Calculated properties

Within r2SCAN meta-GGA, Al8Fe4Hf (I4/mmm) is found to have a maximum on-site magnetic moment of 1.84 μ_B, a Js of 0.40 T, a magnitude of the spin polarisation P at the Fermi energy of 12 % and an energy of the lowest non-ferromagnetic order relative to the ferromagnetic state of 9 meV per magnetic atom.
As measured, Ni3TeO6 (R3) has an ordered moment of 1.93 μB (for Ni, taken as equal on the three Ni sites, at 1.5 K, by neutron diffraction, on a powder). Ni3TeO6 (R3) was studied in r2SCAN meta-GGA (remark: the magnetic order is undecided), where its maximum on-site magnetic moment equals 1.63 μ_B, its Js equals 0.00 T and its energy of the lowest non-ferromagnetic order relative to the ferromagnetic state equals -18 meV per magnetic atom.
RhNi4Nb (F-43m) was studied in r2SCAN meta-GGA, where its maximum on-site magnetic moment equals 0.46 μ_B, its Js equals 0.29 T, its magnitude of the spin polarisation P at the Fermi energy equals 22 % and its energy of the lowest non-ferromagnetic order relative to the ferromagnetic state equals 12 meV per magnetic atom.
Within r2SCAN meta-GGA, ordered Mn5Sn1.5Si1.5 (P-62m) is found to have a maximum on-site magnetic moment of 3.56 μ_B, a Js of 1.51 T, a magnitude of the spin polarisation P at the Fermi energy of 26 % and an energy of the lowest non-ferromagnetic order relative to the ferromagnetic state of 47 meV per magnetic atom.
Within r2SCAN meta-GGA, NiBa6Na2 (Fm-3m) is found to have a maximum on-site magnetic moment of 0.16 μ_B, a Js of 0.02 T and a magnitude of the spin polarisation P at the Fermi energy of 10 %.
Within r²SCAN+U, HfMnF6 (Fm-3m) is found to have a maximum on-site magnetic moment of 4.29 μ_B, a Js of 0.00 T and an energy of the lowest non-ferromagnetic order relative to the ferromagnetic state of -1 meV per magnetic atom.
Within r2SCAN meta-GGA, VSiO3 (C2/c) is found to have a maximum on-site magnetic moment of 2.21 μ_B, a Js of 0.00 T and an energy of the lowest non-ferromagnetic order relative to the ferromagnetic state of -195 meV per magnetic atom.
In experiments on Bi2Fe4O9 (Pbam), the ordered moment is 3.73 μB (single crystal, for Fe, 15 K, single-crystal neutron diffraction). Bi2Fe4O9 (Pbam) was studied in r2SCAN meta-GGA, where its maximum on-site magnetic moment equals 3.82 μ_B, its Js equals 0.00 T and its energy of the lowest non-ferromagnetic order relative to the ferromagnetic state equals -284 meV per magnetic atom.
W2Gd2O9 (P21/c) was studied in r2SCAN meta-GGA (remark: the magnetic order is undecided), where its maximum on-site magnetic moment equals 6.87 μ_B, its Js equals 0.00 T and its energy of the lowest non-ferromagnetic order relative to the ferromagnetic state equals -1 meV per magnetic atom.
Mo4GaSe4S4 (F-43m) was studied in r2SCAN meta-GGA (remark: the magnetic order is undecided), where its maximum on-site magnetic moment equals 0.18 μ_B, its Js equals 0.05 T and its energy of the lowest non-ferromagnetic order relative to the ferromagnetic state equals 0.0 meV per magnetic atom.
Within r2SCAN meta-GGA, RhFeCa3O6 (R-3c) is found to have a maximum on-site magnetic moment of 3.84 μ_B, a Js of 0.00 T and an energy of the lowest non-ferromagnetic order relative to the ferromagnetic state of -2 meV per magnetic atom.
Within r2SCAN meta-GGA, In3Pu (Pm-3m) is found to have a maximum on-site magnetic moment of 5.30 μ_B, a Js of 0.00 T, a magnitude of the spin polarisation P at the Fermi energy of 0.00 % and an energy of the lowest non-ferromagnetic order relative to the ferromagnetic state of -97 meV per magnetic atom.
Within r2SCAN meta-GGA, CoZrScSi2 (C2/m) (remark: the magnetic order is undecided) is found to have a maximum on-site magnetic moment of 0.63 μ_B, a Js of 0.07 T, a magnitude of the spin polarisation P at the Fermi energy of 27 % and an energy of the lowest non-ferromagnetic order relative to the ferromagnetic state of 0.0 meV per magnetic atom.
Sc3MoN4 (P2/c) was studied in r2SCAN meta-GGA, where its maximum on-site magnetic moment equals 0.93 μ_B, its Js equals 0.00 T and its energy of the lowest non-ferromagnetic order relative to the ferromagnetic state equals -109 meV per magnetic atom.
Within HSE06 hybrid DFT, Sc8CoGd7O16 (R-3m) (remark: the magnetic order is undecided) is found to have a maximum on-site magnetic moment of 6.89 μ_B, a Js of 0.22 T and an energy of the lowest non-ferromagnetic order relative to the ferromagnetic state of -4 meV per magnetic atom.
ZnV9 (Cmmm) was studied in r2SCAN meta-GGA (remark: the magnetic order is undecided), where its maximum on-site magnetic moment equals 0.39 μ_B, its Js equals 0.00 T, its magnitude of the spin polarisation P at the Fermi energy equals 0.00 % and its energy of the lowest non-ferromagnetic order relative to the ferromagnetic state equals 0.0 meV per magnetic atom.